DFT results

We ran PBE on RbEuCl3 [Pnma] and found that its maximum local magnetic moment is 6.84 Bohr magnetons, its μ_0M is 0.48 T and its lowest energy among non-FM spin configurations, referenced to FM is 1 meV per magnetic atom.

We ran r2SCAN on anti-Ruddlesden–Popper Ca4As2O [I4/mmm] and found that its net magnetic moment μ is 0.00 μB per atom.

When Na5InO4 [Cc] is calculated with r2SCAN, the formation energy from the elements is -1.53 eV atom⁻¹.

When Sr2NiH5 [I4mm] is calculated with r2SCAN, the volume is 12.9 Å³/atom.

Experiment gives HgI2 (P42/nmc) a band gap of 2.13 eV. We ran r2SCAN+D4 on HgI2 [C2/m] and found that its calculated minimum direct energy gap is 2.29 eV.

When ScInSe3 [R3m] is calculated with r2SCAN+rVV10, the mass density is 4.98 g cm⁻³ and the crystal binding energy relative to isolated atoms is 4.30 eV atom⁻¹.

We ran r2SCAN on YZnSi [I-4m2] and found that its bulk elastic modulus is 93 GPa.

We ran r2SCAN on tetragonal NbO(PO4) and found that its formation energy from the elements is -2.69 eV atom⁻¹.

We ran r2SCAN, harmonic on GaTaO4 [Cmmm] (element: Ta) and found that its r2SCAN wavenumber of the lowest Γ-point optical phonon (negative when imaginary) is 89 cm⁻¹, its highest Γ-point phonon frequency without LO-TO splitting (r2SCAN) is 838 cm⁻¹, its minimum r2SCAN phonon frequency at cell-doubling zone-boundary points (negative if imaginary) is 32 cm⁻¹, its largest-magnitude imaginary frequency in the r2SCAN phonon spectrum (shown as negative, 0 if none) is 0 cm⁻¹, its max. phonon freq. (r2SCAN) is 839 cm⁻¹ and its mean phonon wavenumber at the r²SCAN level is 379 cm⁻¹.

We ran PBE on TbB4 [P4/mbm] and found that its shear modulus μ is 144.9 GPa and its elastic modulus is 343 GPa.

We ran r2SCAN on Li7Au2As3 [P-3m1] (no spin) and found that its volume is 15.9 Å³/atom.

When La4Co4O11 [Pm] is calculated with r2SCAN, the maximum local magnetic moment is 2.22 Bohr magnetons, the μ_0M is 0.00 T and the lowest energy among non-FM spin configurations, referenced to FM is -28 meV per magnetic atom.

We ran r2SCAN on Hf2Co2In [Cmmm] and found that its calculated energy band gap is 0.00 eV.

We ran r2SCAN on Fe2OI2 [I4/mmm] and found that its volume is 24.3 Å³/atom.

When LiBeF3 [P2_1/c] is calculated with r2SCAN0, the volume is 9.1 Å³/atom.

When Y2Fe3Pt [R-3m] is calculated with PBE, the volume is 17.0 Å³/atom.

We ran PBE on Rb2Ni3S4 [P63/mmc] and found that its volume is 24.0 Å³/atom.

When Sr2NiSbO6 [I4/m] is calculated with r2SCAN+U, the mass density is 6.17 g cm⁻³ and the energy above the lowest-energy combination of other phases is 30 meV per atom.

When Sr2ZnO2Br2 [I4/mmm] is calculated with HSE06, the Heyd–Scuseria–Ernzerhof (HSE06) bulk modulus B is 26 GPa, the G_HSE06 is 19 GPa and the HSE06 Young's modulus is 46 GPa.

We ran r2SCAN on SrTc2N4 [Cmm2] and found that its mass density is 6.41 g cm⁻³, its energy above the lowest-energy combination of other phases is -148 meV per atom and its crystal binding energy relative to isolated atoms is 5.37 eV atom⁻¹.

In experiments on Cr2Se3 (R-3), the ordered moment is 2.6 μB (for Cr, 6.5 K, quoted from the magnetic structure study of Adachi et al.). When rhombohedral Cr2Se3 [R-3] is calculated with r2SCAN, the maximum local magnetic moment is 3.02 Bohr magnetons, the μ_0M is 0.68 T, the unsigned degree of spin polarisation at E_F is 100 % and the lowest energy among non-FM spin configurations, referenced to FM is 17 meV per magnetic atom.

When ZnCN2 [I-4m2] is calculated with r2SCAN, the clamped-ion dielectric permittivity ε(∞) is 3.49.

When Rb5SbO4F2 [Amm2] is calculated with r2SCAN+rVV10, the net magnetic moment μ is 0.00 μB per atom.

When K2PtBr5 [Cmcm] is calculated with HSE06, the calculated energy band gap is 0.00 eV.

When PbO (Pbcm) is measured, the band gap is 2.8 eV (massicot). When massicot (PbO) is calculated with HSE06, the calculated energy band gap is 2.93 eV.

When HfTi2Ni9 [R-3m] (pair: Hf Ti) is calculated with PET-OMATPES, in a cluster expansion on structures that the potential relaxed and DFT didn't, the chemical ordering energy from a cluster expansion fitted to a machine-learning potential is -6 meV per atom.

We ran r2SCAN on URhGe [P-62m] and found that its mass density is 12.12 g cm⁻³, its energy above the lowest-energy combination of other phases is 18 meV per atom, its crystal binding energy relative to isolated atoms is 5.65 eV atom⁻¹ and its DOS at E_F is 0.89 per eV per atom.

When TlBSe3 [Cc] is calculated with r2SCAN, the calculated energy band gap is 1.15 eV.

We ran r2SCAN+U on CoRuF6 [P-1] and found that its net magnetic moment μ is 0.00 μB per atom.

When Li6Sb4S9 [C2/m] is calculated with r2SCAN, the net magnetic moment μ is 0.00 μB per atom.

When K4PdP2Br2 [Ima2] is calculated with r2SCAN+rVV10, the net magnetic moment μ is 0.00 μB per atom.

We ran r2SCAN+rVV10 on Al3RhO6 [P-1] (ISPIN = 1) and found that its mass density is 5.16 g cm⁻³ and its crystal binding energy relative to isolated atoms is 6.13 eV atom⁻¹.